First-principles data

According to PBE+D3(BJ), tetragonal Bi1 I1 La1 Na1 (space group P4/mmm) has an atomic volume of 34.8 A^3/atom. According to BLYP, hexagonal La1 Rh6 Sn4 Y1 (space group P6/mmm) (remark: doubtful) has an electronic density of states near the Fermi level (within about 0.4 eV) of 0.412 states/eV per atom. At the PBEsol level, monoclinic Hf1 K2 Mg1 O4 (space group C2/m) (-1% uniaxial strain along [001]) shows a computed direct band gap of 3.734 eV. At the PBEsol level, cubic Ga1 Ru3 (space group Fm-3m) shows a formation energy per atom of 0.13 eV per atom. At the PBEsol level, tetragonal Hf1 N2 Zr1 (space group P4/mmm) shows an atomic volume of 11.6 A^3/atom. According to HSE06, monoclinic Nb2 O10 Ta1 V1 (space group Pm) has a computed direct band gap of 3.190 eV. According to PBEsol, orthorhombic F3 Sb1 (space group Pnma) (remark: doubtful) has an average electron effective mass of 3.34 m0. At the rev-vdW-DF2 level, rhombohedral Hg1 P2 Ru1 (space group R3m) (at 3 GPa) shows an electronic density of states near the Fermi level (within about 0.2 eV) of 0.764 states/eV per atom and an average band velocity magnitude at EF of 3.876 10⁵ m/s. At the PBEsol level, rhombohedral Al1 Bi2 O6 Sc1 (space group R3) (remark: doubtful: it includes the strain energy of another functional's geometry) shows a formation energy per atom of -2.32 eV per atom. At the r2SCAN level, tetragonal Cs1 Mn2 P2 (space group I4/mmm) (spins alternating (110) planes) (remark: doubtful: it includes the strain energy of another functional's geometry) shows an energy relative to the FM-initialized state of 97.83 meV per Mn atom. In experiments on In0.75Ga0.25P (P63mc), the band gap is 1.6 eV (nanostructure, 10 K, photoluminescence assigned to band-to-band emission). According to GLLB-SC, In3GaP4 (space group P-43m) (-3% uniaxial strain along [111], other dimensions held) has a computed band gap of 1.73 eV. According to PBE, hexagonal Co3 Ge2 Si1 Ti3 (space group P-62m) has an a-axis lattice constant of 6.164 angstrom, a c-axis length of 3.691 angstrom, a D_calc of 6.749 g/cc, a mean nearest-neighbour distance of 2.450 angstrom, a shortest bond length from Ti to its first coordination sphere of 2.607 angstrom and a longest Ti bond length in the first coordination shell of 3.189 angstrom.